NbTiB [P3m1] was studied in PET-MAD-S 1.6 (machine-learned potential), where its K0 equals 142 GPa.
α-LiAlO2 [R-3m] (+3.38% shear strain between [0001] and [1-100]) was studied in DFT-PBEsol, where its K0 equals 147 GPa.
Al5Mo [P6322] was studied in PET-OMAD-S (machine-learned potential), where its K0 equals 127 GPa.
As measured, GaP (F-43m) at ambient pressure has a bulk modulus of 88.7 GPa. zinc-blende GaP [F-43m] (at 1 GPa) was studied in DFT-PBEsol, where its K0 equals 89 GPa.
Experimentally, RbH (Fm-3m) has a bulk modulus of 10 GPa (powder, high-pressure X-ray diffraction). rock-salt rubidium hydride [Fm-3m] was studied in DFT (LDA), where its K0 equals 15 GPa.
NaAs3 [R-3m] was studied in PET-MAD-S 1.6 (machine-learned potential) (remark: doubtful: the cell is unstable against strain in DFT), where its K0 equals 11 GPa.
AgAl3 [P4/mmm] (fixed Ru3Ag cell) was studied in DFT-r2SCAN, where its K0 equals 163 GPa.
As measured, YS (Fm-3m) has a bulk modulus of 96.95 GPa. rock-salt yttrium monosulphide [Fm-3m] was studied in DFT-PBEsol, where its K0 equals 104 GPa.
Within PET-OMAD-S (machine-learned potential), YPbS2 [P4/mmm] is found to have a K0 of 75 GPa.
VTaTiC3 [I4mm] was studied in DFT-PBEsol, where its K0 equals 308 GPa.
Within DFT-PBEsol, Nb2TaWC4 [P4/mmm] is found to have a K0 of 344 GPa.
Within EAM (force field), Al6WMo [P4/mmm] (remark: doubtful: it relaxed to a cell whose proportions differ from the given one's by over 8%) is found to have a K0 of 81 GPa.
PtMo2W [P4/mmm] was studied in DFT-PBEsol, where its K0 equals 299 GPa.
HgCd2S2Se [I-4m2] was studied in DFT-PBEsol, where its K0 equals 58 GPa.
When ZnO (Fm-3m) is measured, the bulk modulus is 191 GPa (powder, 300 K, X-ray P-V-T Birch-Murnaghan fit). Within DFT-PBE, B1 zinc monoxide is found to have a K0 of 167 GPa.
Within DFT-PBEsol, AlBN2 [R3m] is found to have a K0 of 253 GPa.
Experiment gives unstrained ZnSe (zincblende, F-43m) a bulk modulus of 62 GPa (ultrasonic). Within DFT-PBEsol, zinc-blende ZnSe [F-43m] (+1% biaxial strain in the (001) plane) is found to have a K0 of 64 GPa.
Experiment gives unstrained Mg2Si (Fm-3m) a bulk modulus of 57 GPa. Within DFT-PBEsol, Mg2Si [Fm-3m] (+3% uniaxial strain along [001]) is found to have a K0 of 52 GPa.
Within SevenNet-0 (machine-learned potential), AlMoNbC [P-6m2] is found to have a K0 of 161 GPa.
L21 AlCu2Zr was studied in PET-OMAD-S (machine-learned potential), where its K0 equals 127 GPa.
Within PET-MAD-S 1.6 (machine-learned potential), Ga2BP3 [P3m1] is found to have a K0 of 100 GPa.
hexagonal niobium diboride was studied in DFT-PBEsol, where its K0 equals 303 GPa.
mixed-valence perovskite AuCsI3 was studied in DFT-PBEsol, where its K0 equals 15 GPa.
AgK2P [Cmcm] was studied in PET-OMAD-S (machine-learned potential), where its K0 equals 24 GPa.
Within DFT-PBEsol, CaAl2Si2-type Cd2BaAs2 is found to have a K0 of 52 GPa.
Measurements on FeSi (B20, P213) at ambient pressure find a bulk modulus of 173 GPa (ultrasonic spectroscopy). ε-iron monosilicide (under an applied pressure of 12 GPa) was studied in DFT-PBEsol, where its K0 equals 295 GPa.
Rb3NaBr4 [Pm-3m] was studied in DFT-PBEsol, where its K0 equals 15 GPa.
Experimentally, ZrO2 (P21/c) has a bulk modulus of 187 GPa (single crystal, average of single-crystal elastic constants from Brillouin scattering). monoclinic ZrO2 [P21/c] was studied in PET-OMAD-S (machine-learned potential), where its K0 equals 157 GPa.
Within PET-OMAD-S (machine-learned potential), Rb4Br3Cl [Pm-3m] is found to have a K0 of 15 GPa.
Within DFT-r2SCAN, TiWN [Pmn21] is found to have a K0 of 286 GPa.
ZrZn [Pm-3m] was studied in PET-OMAD-S (machine-learned potential), where its K0 equals 111 GPa.
Experimentally, unstrained BP (zinc blende, F-43m) has a bulk modulus of 173 GPa (elastic measurements). Within DFT-PBEsol, zinc-blende boron monophosphide [F-43m] (-1% strain applied along the [111] axis) is found to have a K0 of 175 GPa.